Formula, Symmetry, System, Functional, Remark, Result, experiment
SeSn3Te2, P-3m1, -, PET-OMat-S (machine-learned potential), without LO-TO splitting, top zone-centre optical mode 138 cm^-1, -
Ge5Se12Sn, C2, uniaxial strain ε = +2% along [100], MACE-MPA-0+D3(BJ) (machine-learned potential), -, V/N 29 Å³ per atom, -
C10H8I2N2Pt, C2/c, -, rVV10, -, V/N 13 Å³ per atom, "volume = 13.24 Å³/atom (295 K, diffraction)"
HfSn3S6Se2, P3m1, -, SOGGA, doubtful, mean high-frequency relative permittivity 7.942; n∞ (orientational average) 2.818, -
C9H5N, P-1, at p = 2 GPa, HSE06+D3(BJ), doubtful, CBM effective mass 2.49 m_0, -
MgCdZn4O6, P3, -1.5% biaxial strain in the (0001) plane, DFT-HSE06, -, calculated bandgap 2.5 eV, -
PbPtTi, F-43m, fixed HfPtPb cell, DD-RSH-CAM, -, calculated minimum vertical band gap 1.645 eV, -
Ir3Nb4Pt, P2/m, -, DFT-PBEsol, -, D(E) averaged from about 0.2 eV below to about 0.2 eV above EF 0.796 states/eV per atom, -
nitronium nitrate (N2O5), -, at p = 0.5 GPa, rev-vdW-DF2, -, V/N 11 Å³ per atom, N2O5 (P63/mmc) at ambient pressure: volume = 11.89 Å³/atom (diffraction)
AsLi3O4, P-43n, -, DFT-r2SCAN, -, calculated minimum vertical band gap 4.803 eV, -
Fe2NiAl3, P4/mmm, -, PBEsol+SOC, -, magnetic moment 0.1 μB per atom, -
C4H11NO2, P21/c, at p = 3 GPa, r²SCAN+D3(BJ), doubtful: two programs disagree under rVV10, orientationally averaged effective hole mass (harmonic average) 1.294 m_0, -